Calculated properties

rhombohedral AuCu3 (space group R-3m) was studied in r²SCAN, where its calculated band gap equals 0.00 eV. When AuCu3 (Fm-3m) is measured, the band gap is 0 eV (a metal, no gap).
Ru5Cu2Al3 (space group P2/m) (at 10 GPa) was studied in PW91, where its calculated band gap equals 0.00 eV.
Within HSE06, tetragonal SrPbTi2O6 (space group I-42m) (+3% [001] uniaxial strain) is found to have a calculated band gap of 2.93 eV. In experiments on Pb0.5Sr0.5TiO3 (alloy), the optical gap is 3.55 eV (film).
orthorhombic WTiV2Si4 (space group Pmm2) was studied in r²SCAN, where its calculated band gap equals 0.00 eV.
monoclinic PtNi3GeSi3 (space group Pm) (+1% [100] uniaxial strain) was studied in PBEsol, where its calculated band gap equals 0.00 eV.
monoclinic Sr2InNbN4 (space group C2/m) was studied in PBE, where its calculated band gap equals 0.45 eV.
Within PBE+D3, GeSi2N4 (space group Cc) (+2% biaxial strain in the (001) plane) is found to have a calculated band gap of 2.94 eV.
Within WC, cubic AlCu (space group Pm-3m) (initially P4/mmm) is found to have a calculated band gap of 0.00 eV. When AlCu (C2/m) is measured, the band gap is 0 eV (metallic, no gap).
GeY2Sb2Te7 (space group P3m1) (-1.5% biaxial strain in the (0001) plane) was studied in HSE06@PBE, where its calculated band gap equals 0.79 eV.
Within PW91, monoclinic PdHgP4 (space group Pc) is found to have a calculated band gap of 0.24 eV.
Within HSE06, tetragonal lead metastannate (PbSnO3) (space group P4mm) (at 4 GPa) is found to have a calculated band gap of 3.03 eV. When PbSnO3 (Fd-3m) at ambient pressure is measured, the band gap is 2.8 eV (powder, UV-vis diffuse reflectance).
Within PBEsol, rutile germanium oxide (space group P4_2/mnm) (+2% isotropic strain within the (001) plane) is found to have a calculated band gap of 1.28 eV. In the lab, unstrained GeO2 (rutile, P42/mnm) shows a band gap of 4.68 eV (10 K, optical absorption).
Within GW (G0W0@PBE), tetragonal zirconium oxide (ZrO2) (space group P4_2/nmc) is found to have a calculated band gap of 5.54 eV. Experiment gives ZrO2 (P42/nmc) a band gap of 5.8 eV (tetragonal).
monoclinic In2Hf2O7 (space group C2/m) was studied in r²SCAN, where its calculated band gap equals 3.11 eV.
Within HSE06, a nanosheet of GeBiSbTe4 is found to have a calculated band gap of 0.64 eV.
Within LDA, tetragonal MoAg (space group P4/mmm) (+1.2% isotropic strain within the (001) plane) is found to have a calculated band gap of 0.00 eV.
Within PBEsol, zinc-blende ZnS (-1% isotropic strain within the (111) plane) is found to have a calculated band gap of 2.10 eV. Measurements on unstrained ZnS (zinc blende, F-43m) find a band gap of 3.7 eV.
Within SCAN, Hf2TiNb3N6 (space group P3m1) is found to have a calculated band gap of 0.00 eV.
monoclinic Ti2NbN3 (space group C2/m) was studied in LDA, where its calculated band gap equals 0.00 eV.
rhombohedral Sc2Fe17C3 (space group R-3m) (+2.4% [0001] uniaxial strain) was studied in revTPSS, where its calculated band gap equals 0.00 eV.
monoclinic WGeSi2O8 (space group C2/m) was studied in PBEsol, where its calculated band gap equals 0.00 eV.
Within revPBE, Mo2SSe3 (space group P3m1) (+4.5% shear strain between [1-100] and [11-20]) is found to have a calculated band gap of 0.68 eV.
trigonal ScBN2 (space group P3m1) was studied in r²SCAN, where its calculated band gap equals 2.36 eV.
beta-quartz silicon dioxide was studied in PBE0@PBE, where its calculated band gap equals 8.29 eV. Measurements on SiO2 (amorphous) find a band gap of 8.9 eV (approximate).
Within r²SCAN+rVV10, trigonal ordered WS0.5SeTe0.5 (space group P3m1) (ordered P3m1 structure with 9% unlike-atom pairs) (remark: doubtful: a label or description may not fit the structure that was computed) is found to have a calculated band gap of 0.73 eV.
Within HSE06@PBE, tetragonal potassium niobium oxide (KNbO3) (space group P4mm) is found to have a calculated band gap of 3.51 eV.
orthorhombic SnZrSi2O8 (space group Amm2) (at 1.5 GPa) was studied in PBE, where its calculated band gap equals 2.83 eV.
Within SCAN, Pb2NbSnO6 (space group P4/mmm) is found to have a calculated band gap of 0.00 eV.
Within rev-vdW-DF2, rhombohedral arsenic(III) iodide (AsI3) (space group R-3) is found to have a calculated band gap of 1.93 eV. As measured, it has a band gap of 2.08 eV (293 K, indirect, optical absorption).
Within PBE, tetragonal NaLaSn2O6 (space group I-42m) (+2% isotropic strain within the (110) plane) is found to have a calculated band gap of 1.76 eV.
Within HSE06@PBE, K2AgSbBr6 (space group Fm-3m) (at 4 GPa) is found to have a calculated band gap of 1.23 eV.
Within PBEsol, tetragonal Co3NiSi8 (space group I4/mmm) (+2.25% isotropic strain within the (001) plane) is found to have a calculated band gap of 0.00 eV.